Computed values

With EAM (force field), we obtain for CaF2-type PtAl₂ a mean atomic volume of 17 A^3/atom. In experiments on PtAl2 (Fm-3m), the volume is 17.20 Å³/atom (diffraction).
With DFT (PBE), we obtain for TaNbAsP [#156] a mean atomic volume of 17 A^3/atom.
Calculations on Zr₃Ge₃N₈ [#146] (+2% isotropic strain within the (0001) plane) with PET-MAD-S 1.6 (machine-learned potential) yield a mean atomic volume of 13 A^3/atom.
With MACE-MPA-0 (machine-learned potential), we obtain for Cu2O [Pn-3m] (+1.2% biaxial strain in the (001) plane) a mean atomic volume of 13 A^3/atom. Measurements on unstrained Cu2O (Pn-3m) find a volume of 12.97 Å³/atom (diffraction).
With DFT (PBE), we obtain for HfWO5 [Pmn21] (at 2.5 GPa) a mean atomic volume of 14 A^3/atom.
With rigid-ion Morse (force field), we obtain for Mg₂SnGeO₆ [#8] (-1.5% isotropic strain within the (100) plane) a mean atomic volume of 12 A^3/atom.
With DFT-LDA, we obtain for Ge₅HfN₈ [#82] a mean atomic volume of 12 A^3/atom.
Calculations on LiInO₂ [#123] (initially P4/mmm) with MACE-MPA-0 (machine-learned potential) yield a mean atomic volume of 11 A^3/atom.
With DFT (PBEsol), we obtain for FeCoB2 [P21/m] a mean atomic volume of 8 A^3/atom.
With DFT (PBE), we obtain for PdIr₃Si₂ [#164] (3 GPa) a mean atomic volume of 14 A^3/atom.
With DFT (PBE), we obtain for AgCu₃O₂ [#166] (8 GPa) a mean atomic volume of 14 A^3/atom.
Calculations on LiCoO₂ [#227] with PBE+U yield a mean atomic volume of 8 A^3/atom. Experiment gives LiCoO2 (R-3m) a volume of 8.06 Å³/atom (diffraction).
With PET-OMAD-S+D3(BJ) (machine-learned potential), we obtain for SrLaGaO₄ [#107] a mean atomic volume of 13 A^3/atom.
Calculations on MgCuNCl [I-4m2] with DFT (PBEsol) yield a mean atomic volume of 13 A^3/atom.
Calculations on ordered PtGe₀.₃₇₅Si₀.₆₂₅ [#8] with PET-OMat-S (machine-learned potential) yield a mean atomic volume of 16 A^3/atom.
Calculations on zinc-blende GaP with PET-OMAD-S (machine-learned potential) yield a mean atomic volume of 20 A^3/atom. Measurements on it find a volume of 20.24 Å³/atom (diffraction).
Calculations on Ru₂IrNi₂Al₅ [#99] (+1.5% isotropic strain within the (001) plane) with DFT (PBEsol) yield a mean atomic volume of 13 A^3/atom.
With MACE-MPA-0 (machine-learned potential), we obtain for CdZrSb2 [P3m1] a mean atomic volume of 31 A^3/atom.
Calculations on Ag₄PdCuSn₂ [#6] (+1.5% isotropic strain within the (001) plane) with DFT (PBEsol) yield a mean atomic volume of 17 A^3/atom.
Calculations on TeMoO6 [P4/mmm] (at 6 GPa) with DFT (PBEsol) yield a mean atomic volume of 13 A^3/atom.
Calculations on ZrTiO4 [R-3m] with DFT (PBEsol) yield a mean atomic volume of 10 A^3/atom.
Calculations on monoclinic Nb₆C₅ [#12] with DFT (PBE) yield a mean atomic volume of 12 A^3/atom. In experiments on it, the volume is 12.00 Å³/atom (diffraction).
With DFT (PBE), we obtain for CrTaO₂S₂ [#65] a mean atomic volume of 15 A^3/atom.
With SevenNet-l3i5 (machine-learned potential), we obtain for Sn8S2Se3Te3 [Pmm2] a mean atomic volume of 29 A^3/atom.